Calculated properties

Within r2SCAN+rVV10, Zr(H2PO4)(PO4)·2H2O (P2_1) is found to have an electric field gradient V_zz at Zr of 2.77 ×10²¹ V/m², a η of the EFG at Zr of 0.50, a Zr NQCC (absolute value) of 11.8 MHz and a highest ν_NQR(Zr) of 3.38 MHz. Within r2SCAN, CsUBS4 (P2_1/m) is found to have an electron effective mass of 5.00 m₀. Within r2SCAN, Mn2FeS4 (Imma) is found to have a nearest-neighbour bond length d(Mn–S) of 2.33 Å and a nearest-neighbour bond length d(Fe–S) of 2.42 Å. EuCuScTe3 (Cmcm) was studied in r2SCAN+rVV10, where its centroid of the occupied Sc 3d PDOS (E_VBM = 0) equals -3.09 eV, its per-atom electron population of the occupied Te(5s) states equals 1.7, its centroid of the occupied Te 5s PDOS (E_VBM = 0) equals -11.84 eV, its per-atom electron population of the occupied Te(5p) states equals 4.6 and its centroid of the occupied Te 5p PDOS (E_VBM = 0) equals -3.43 eV. Hf4InGaP2 (P-6m2) was studied in r2SCAN, where its per-atom electron population of the occupied Ga(4s) states equals 1.2, its occupied Ga 4s band centre relative to E_F equals -6.35 eV, its per-atom electron population of the occupied Ga(4p) states equals 2.2, its occupied Ga 4p band centre relative to E_F equals -2.29 eV, its per-atom electron population of the occupied P(3p) states equals 3.6 and its occupied P 3p band centre relative to E_F equals -4.53 eV. Within r2SCAN, La3Rh3Te4 (I-43d) is found to have an imaginary part of the interband dielectric function at 3 eV of 11 and an imaginary part of the interband dielectric function at 5 eV of 9.3. SrLaAgTe2S (Cmcm) was studied in r2SCAN+rVV10 shifted to the HSE06 gap, where its n_∞ equals 2.76, its ε_inf equals 7.61, its real part of the complex refractive index at 589 nm equals 3.18, its birefringence in the long-wavelength limit equals 0.122, its Δn(589 nm) equals 0.300 and its photon energy hν at the 1 per micron onset of direct absorption equals 2.17 eV. Within r2SCAN+rVV10, YAgPo2 (P-42_1m) is found to have an E_hull of 39 meV per atom, a cohesive energy of the solid of 3.91 eV atom⁻¹, a density ρ of 8.17 g/cc and an energy of formation including the spin-orbit interaction of -0.711 eV atom⁻¹. Within r2SCAN, CaAgSn2 (Cmcm) is found to have an electric field gradient V_zz at Sn of -10.9 ×10²¹ V/m² and a η of the EFG at Sn of 0.95. Within r2SCAN shifted to the HSE06 gap, beta-LiRhO2 is found to have a n_∞ of 2.36, an ε_inf of 5.58, a real part of the complex refractive index at 589 nm of 2.47, an Abbe number (ν_d) of 15, a photon energy hν at the 1 per micron onset of direct absorption of 3.53 eV and a computed E_onset − E_g of 0.16 eV. Na5P3O10 (C2/c) was studied in r2SCAN, where its mean atomic volume equals 13.1 A^3/atom. In experiments on it, the volume is 13.08 Å³/atom (diffraction). MgRhCuAu (Pmmm) was studied in r2SCAN (remark: metallic, and in good metals electrons carry most of the heat), where its ratio of bulk modulus to shear modulus equals 2.87, its speed of sound (longitudinal) equals 4.39 km s⁻¹, its transverse sound velocity equals 2.14 km s⁻¹, its average elastic wave velocity v_m equals 2.40 km s⁻¹, its θ_Debye equals 293 K and its glass limit of κ_lat equals 0.81 W/mK.